Crystal	Space group	Method	Result	measured
triclinic Fe3Cr2O6	P-1, #2	r2SCAN+U	theoretical minimum direct energy gap 2.33 eV	-
Li2TiS3	C2/m	HSE06	theoretical minimum direct energy gap 1.78 eV; density 2.69 g/cm³; decomposition energy (negative if stable) -35 meV atom⁻¹	-
CrCl2·2H2O	C2/m	r2SCAN+rVV10	theoretical minimum direct energy gap 1.57 eV	-
cubic Tl2NiPdF6	Fm-3m, #225	r2SCAN+U	theoretical minimum direct energy gap 1.97 eV	-
triclinic CaFeF6	P-1, #2	r2SCAN+U	theoretical minimum direct energy gap 0.78 eV	-
calcite-type aluminum orthoborate	R-3c, #167	PBE0	theoretical minimum direct energy gap 8.87 eV; density 3.61 g/cm³; decomposition energy (negative if stable) 24 meV atom⁻¹	-
Rb2AgF4	I4/mmm	HSE06	theoretical minimum direct energy gap 1.35 eV	-
tetragonal ordered CsI0.8Cl0.2	P4/mmm, #123	HSE06	theoretical minimum direct energy gap 5.02 eV	-
hexagonal Na3VO4 (sodium orthovanadate)	P6_3mc, #186	HSE06	theoretical minimum direct energy gap 5.77 eV	-
tetragonal ordered Mg0.8Cd0.2Te	I-4m2, #119	HSE06	theoretical minimum direct energy gap 2.78 eV; density 4.13 g/cm³; decomposition energy (negative if stable) 2 meV atom⁻¹	-
triclinic Cs4CrSiP4	P-1, #2	r2SCAN+rVV10	theoretical minimum direct energy gap 0.38 eV	-
rhombohedral KTlSe2	R-3m, #166	HSE06	theoretical minimum direct energy gap 1.01 eV	-
cubic Cs2LiAcBr6	Fm-3m, #225	HSE06	theoretical minimum direct energy gap 5.55 eV	-
tetragonal Na2CdHfF8	I-4, #82	HSE06	theoretical minimum direct energy gap 7.61 eV	-
orthorhombic ordered Cs0.6Li0.4F	Amm2, #38	r2SCAN0	theoretical minimum direct energy gap 8.27 eV; density 4.02 g/cm³; decomposition energy (negative if stable) 111 meV atom⁻¹	-
orthorhombic CsAgCdSe2	Cmme, #67	HSE06	theoretical minimum direct energy gap 2.84 eV	-
tetragonal CdC2O4 (cadmium oxalate)	I4_1/amd, #141	HSE06	theoretical minimum direct energy gap 6.40 eV	-
cubic Rb2SnCl6 (rubidium hexachlorostannate)	Fm-3m, #225	HSE06	theoretical minimum direct energy gap 3.79 eV	optical gap = 4.42 eV (powder, diffuse reflectance)
ZnV2O6	I4/mmm	PBE	theoretical minimum direct energy gap 2.74 eV	ZnV2O6 (C2/m): smallest direct gap = 2.6 eV (powder, diffuse reflectance)
orthorhombic NaAlS2	Pna2_1, #33	HSE06	theoretical minimum direct energy gap 4.89 eV	-
monoclinic Li3ScO2(N3)2	C2/m, #12	HSE06	theoretical minimum direct energy gap 5.11 eV	-
Cu2SnBr6	C2	HSE06	theoretical minimum direct energy gap 1.13 eV	-
monoclinic IrVO4	Cc, #9	HSE06	theoretical minimum direct energy gap 1.22 eV	-
orthorhombic LiCrGeO4	Cmcm, #63	r2SCAN+U	theoretical minimum direct energy gap 2.63 eV	-